Calculated properties

| formula | space group | system | functional | remark | result | expt. |
|---|---|---|---|---|---|---|
| hexagonal Y3RhGa3Si2 | P-62m | (10-10) slab, 17.7 Å film | PBEsol | - | density of states within about 0.2 eV of the Fermi level 0.384 states/eV per atom | - |
| cubic Ba3BiO | Pm-3m | substitutional In on the Bi site (In_Bi), 1 in 8 | AM05 | doubtful | density of states within about 0.4 eV of the Fermi level 0.551 states/eV per atom | - |
| triclinic InGa3Al3Sb7 | P1 | neutral Al vacancy defect (Vac_Al) (site 3 of 3), 28-atom cell, from the pure elements | AM05 | doubtful: it includes the strain energy of another functional's geometry | formation energy 2.13 eV | - |
| monoclinic Ti5CrN6 | C2/m | substitutional W on the Ti site (W_Ti) (site 3 of 3), 1 in 15 | MS-B86bl | not the ground state | density of states within about 0.4 eV of the Fermi level 0.381 states/eV per atom; spin polarisation near the Fermi level -5.36 %; net spin moment of the cell 6.852 μB; largest spin moment on one atom 2.350 μB | - |
| monoclinic YSc2Hf3N6 | C2/m | neutral antisite Hf on the Sc sublattice (Hf_Sc), 36-atom cell | r²SCAN | - | mean outward shift of the defect site's first shell of neighbours -0.019 Å; largest shift of a host atom 0.024 Å | - |
| trigonal KNaTiF6 | P312 | neutral Xe interstitial (Xe_i), 27-atom cell | r²SCAN | - | largest shift of a host atom 0.727 Å | - |
| In5Al3PSb7 | Pm | - | r²SCAN | - | lattice constant a 7.756 Å; lattice constant b 4.461 Å; lattice constant c 14.85 Å | - |
| orthorhombic MgZr3N | Pmmm | neutral antisite Mg on the Zr sublattice (Mg_Zr) (site 2 of 2), 30-atom cell, from the pure elements | r2SCAN+D3(BJ)-ATM | - | formation energy 1.22 eV | - |
| NbW | Cmmm | (010) surface, 9.1 Å film | rMS-RPBEl | - | work function 4.50 eV | - |
| monoclinic CoSeBr | C2/m | - | rVV10 | doubtful: it relaxed to a cell whose proportions differ from the given one's by over 8% | shear modulus (Hill average) 19.54 GPa; Young's modulus (Hill average) 50.15 GPa; Poisson's ratio (Hill average) 0.284 | - |
| rhombohedral NaSmSe2 | R-3m | (11-20) slab, 4.2 Å film | r²SCAN | doubtful: it includes the strain energy of another functional's geometry | surface energy 0.61 J/m2 | - |
| tetragonal Zr3Zn4Se | I4/mcm | substitutional P on the Se site (P_Se), 1 in 4 | r²SCAN | - | density of states within about 0.4 eV of the Fermi level 0.465 states/eV per atom | - |
| tetragonal CsRh2As2 | I4/mmm | (100) slab, 8.0 Å film | PBEsol | - | work function 3.83 eV | - |
| cubic CoNiCuAl | F-43m | substitutional Ga on the Al site (Ga_Al), 1 in 8 | r²SCAN | - | density of states within about 0.4 eV of the Fermi level 0.821 states/eV per atom | - |
| trigonal MgLaPt | P31m | neutral N interstitial (N_i), 27-atom cell | r²SCAN | - | density of states within about 0.4 eV of the Fermi level 0.620 states/eV per atom | - |
| tetragonal Ru2PtAl3 | P4/mmm | (101) slab, 11.4 Å film | HSE06 | doubtful | work function 3.87 eV | - |
| tetragonal ZrTi4Co | P4/mmm | (110) slab, 6.3 Å film | PBEsol | - | density of states within about 0.2 eV of the Fermi level 1.321 states/eV per atom; spin polarisation near the Fermi level 7.86 % | - |
| tetragonal ZrTiPd | P4/mmm | neutral Zr vacancy defect (Vac_Zr), 54-atom cell | r²SCAN | - | mean outward shift of the defect site's first shell of neighbours -0.019 Å; largest shift of a host atom 0.126 Å | - |
| tetragonal Ag3BiSe4 | I-42m | substitutional Na on the Ag site (Na_Ag) (site 1 of 2), 1 in 12 | HSE06 | - | density of states within about 0.4 eV of the Fermi level 0.168 states/eV per atom | - |
| orthorhombic silver(II) fluoride | Pbcn | (010) slab, 15.9 Å film | AM05 | doubtful: it includes the strain energy of another functional's geometry | surface energy 0.75 J/m2 | - |
| orthorhombic IrGe | Pnma | (100) slab, 8.3 Å film | HSE06 | - | theoretical band gap 0.00 eV | bulk IrGe (Pnma): band gap = 0 eV (a metal, no gap) |
| Nb3VCr2Co2 | I4mm | - | r²SCAN | - | Poisson's ratio (Hill average) 0.379; longitudinal speed of sound in a polycrystal 5.981 km/s; transverse speed of sound in a polycrystal 2.637 km/s; elastic Debye temperature 369.9 K | - |
| tetragonal erbium orthovanadate | I41/a | - | PBEsol | - | largest spin moment on one atom 2.883 μB | - |
| cubic Ba2As | Fm-3m | neutral Ba vacancy defect (Vac_Ba), 24-atom cell, As-rich | r²SCAN | - | formation energy -0.88 eV | - |
| monoclinic Hg2TeBr3 | P21/c | neutral Li interstitial (Li_i), 24-atom cell, from the pure elements | PBEsol+D3(BJ) | doubtful: it includes the strain energy of another functional's geometry | formation energy -1.40 eV | - |
| tetragonal TiRh3In2 | P4/mmm | substitutional Ta on the Ti site (Ta_Ti), 1 in 4 | LDA | - | density of states within about 0.4 eV of the Fermi level 0.636 states/eV per atom | - |
| YZn6Ga2 | P4/mmm | neutral Y vacancy, 36-atom cell | r²SCAN | - | mean outward shift of the defect site's first shell of neighbours -0.019 Å; largest shift of a host atom 0.035 Å | - |
| Sc2Ni6Si | P-3m1 | (0001) surface, 5.3 Å film | SG4 | - | work function 4.59 eV | - |
| rhombohedral W7Mo | R-3m | neutral W vacancy defect (Vac_W) (site 2 of 3), 32-atom cell, Mo-rich | PBEsol | doubtful | formation energy 3.28 eV | - |
| trigonal HfSn4S6Se4 | P3m1 | neutral S vacancy defect (Vac_S) (site 4 of 6), 45-atom cell | r2SCAN+D3(BJ) | - | mean outward shift of the defect site's first shell of neighbours 0.064 Å; largest shift of a host atom 0.625 Å | - |
| tetragonal Ti2CuSn | P4/mmm | neutral antisite Ti on the Sn sublattice (Ti_Sn), 32-atom cell, from the pure elements | r²SCAN | - | formation energy 1.61 eV | - |
| n = 2 Ruddlesden–Popper Sr3Ti2O7 | - | substitutional Ni on the Ti site (Ni_Ti), 1 in 4 | PBEsol | - | substitution energy 7.83 eV | - |